Simulation summary

When CoCrFeO4 (space group Imma) is calculated with PBEsol (remark: not the ground state), the density of states within about 0.4 eV of the Fermi level is 0.614 states/eV per atom, the spin polarisation near the Fermi level is -41.01 % and the largest spin moment on one atom is 3.309 μB.
We ran TM on HgMgTe2(11-20) surface (space group P3m1, trigonal) (9.2 Å thick film) and found that its ionization energy is 5.46 eV.
When a (100)-oriented surface of copper(II) tantalate (CuTa2O6) (space group Imm2, orthorhombic) (11.3 Å thick film) is calculated with PBEsol, the computed band gap is 0.27 eV. Measurements on bulk CuTa2O6 (phase not stated) find a band gap of 2.4 eV.
When Rh3IrMg4(10-10) surface (space group R-3m, rhombohedral) (6.3 Å thick film) is calculated with optB88-vdW, the density of states within about 0.2 eV of the Fermi level is 0.858 states/eV per atom.
We ran LDA on Nb5Ta2(10-11) surface (space group R-3m, rhombohedral) (7.9 Å thick film) and found that its work function is 4.07 eV.
We ran MACE-MPA-0 (machine-learned potential) on chalcopyrite cadmium germanium phosphide and found that its volume is 23.2 Å³/atom. In the lab, it shows a volume of 22.15 Å³/atom (diffraction).
When a freestanding sheet of Hf4Se5Te3 (space group Pm, monoclinic) (2 layers thick) is calculated with N12-SX, the computed smallest direct gap is 0.571 eV.
We ran HSE06 on AlAg2(010) surface (space group P21/m, monoclinic) (8.9 Å thick film) and found that its computed band gap is 0.00 eV.
We ran r2SCAN on CoIrScB2 (space group I-4m2, tetragonal) and found that its density of states within about 0.4 eV of the Fermi level is 0.436 states/eV per atom.
We ran AM05 on Ru3Nb2TaGeSi2 (space group Amm2, orthorhombic) and found that its density of states within about 0.4 eV of the Fermi level is 0.692 states/eV per atom.
When the Cl_C defect in copper(I) tetracyanoborate (CuBC4N4) (space group P-43m, cubic) (1-in-16 replacement) is calculated with r2SCAN, the substitution energy is 2.74 eV.
We ran r2SCAN+D4 on the V_Cd[0] defect (site 1 of 2) in Zn3HgCd2S6 (space group P3m1, trigonal) (supercell size: 36 atoms) (remark: doubtful) and found that its net spin moment of the cell is 0.221 μB and its largest spin moment on one atom is 0.166 μB.